formula	symmetry	case	expt.	method	remark	electron affinity (EA) [eV]
rocksalt silver chloride	-	(001)-oriented surface, 10.9 Å thick film	AgCl (Fm-3m): electron affinity = 3 eV	PBEsol	-	4.52
hafnon (hafnium silicate)	-	(110)-oriented surface, 7.0 Å thick film	-	HSE06@PBE	-	3.16
zinc-blende AlP	F-43m	(110) surface, 9.7 Å film	-	PBE	-	4.67
Ge1 O4 Si1	P2$_1$2$_1$2	(010)-oriented surface, 9.4 Å thick film	-	PBE	-	4.36
Bi3 Ge1 Sb1 Se8 Sn1	-	2D sheet	-	r2SCAN	doubtful	5.56
Ag2 Ba1 S4 Sn1	I222	(010)-oriented surface, 3.6 Å thick film	-	r2SCAN	-	3.64
GaSe	-	sheet	-	PBEsol	-	3.78
AlSc2N3	I4/mmm	(001) surface, 19.6 Å film	-	LDA	-	3.36
La2Si3N4O3	P-421m	(100) surface, 11.7 Å film	-	PBEsol	-	2.20
As1 In3 Sb2	Imm2	(010)-oriented surface, 6.8 Å thick film	-	PBEsol	-	4.55
Hg3 Se1 Te2	I$\bar{4}$m2	(100)-oriented surface, 4.5 Å thick film	-	r2SCAN	-	4.03
Ge2 I1 N1	Pmn2$_1$	2D sheet, 1 ML	-	HSE06@PBE	-	4.07
wurtzite gallium phosphide	-	(10$\bar{1}$0)-oriented surface, 6.6 Å thick film	GaP (cubic, F-43m): electron affinity = 4 eV	rSCAN	-	3.85
As2 Ga3 Sb1	P3m1	(11$\bar{2}$0)-oriented surface, 10.4 Å thick film	-	LDA	-	4.38
Hf3ZrSe8	-	sheet	-	PBEsol	-	5.10
rocksalt zinc oxide	-	(001)-oriented surface, 6.5 Å thick film	ZnO (P63mc): electron affinity = 4.42 eV (photoemission ionisation energy minus band gap)	HSE06@PBE	-	4.26
zincblende cadmium selenide	F$\bar{4}$3m	(110)-oriented surface, 11.0 Å thick film	CdSe (wurtzite, P63mc): electron affinity = 4.95 eV (300 K)	LAK	-	4.28
rocksalt lead selenide	Fm$\bar{3}$m	(110)-oriented surface, 17.4 Å thick film	PbSe (Fm-3m): electron affinity = 4.2 eV	LDA	-	4.25
In3GaSe4	Cm	sheet, 2 layers	-	r2SCAN+D3(BJ)	doubtful	4.32
rhombohedral tungsten disulfide	-	2D sheet, thickness of 3 layers	-	PBE0	doubtful	3.39
Cd2 I1 P3	C2/c	(001)-oriented surface, 11.1 Å thick film	-	PBE+D3(BJ)	-	4.85
Br2 Cl1 Cs1 Ge1	Cm	(010)-oriented surface, 12.0 Å thick film	-	r2SCAN	-	2.98
KMgAs	P4/nmm	(100) surface, 4.6 Å film	-	PBE	-	1.67
Cl1 Cs1 O3	Pmn2$_1$	(100)-oriented surface, 9.8 Å thick film	-	r2SCAN	-	0.75
Bi5 Sb1 Se6 Te3	-	2D sheet	-	HSE06	doubtful	4.66
Ge1 Si1 Sn2	P3m1	(11$\bar{2}$0)-oriented surface, 6.3 Å slab, dangling bonds saturated with H	-	r2SCAN	-	3.26
Al1 Bi5 Ga4	Imm2	(100)-oriented surface, 9.0 Å thick film	-	PBEsol	-	3.95
BiSeI (bismuth selenoiodide)	Pnma	(010)-oriented surface, 8.4 Å thick film	BiSeI (Pnma): electron affinity = 4.1 eV (film, UPS ionisation energy minus the measured optical gap)	HSEsol	-	3.78
1T-tin diselenide	-	2D sheet, 1 ML	SnSe2 (P-3m1): electron affinity = 5.18 eV (n-type)	r2SCAN+rVV10	-	5.27
C1 Cs1 N1 O1	Pnma	(100)-oriented surface, 11.7 Å thick film	-	PBE	-	0.92
S1 Se1 Sn1	-	2D sheet	-	PBE	doubtful	5.45
double perovskite strontium magnesium tungstate	I4/m	(100)-oriented surface, 5.6 Å thick film	-	LDA	-	2.33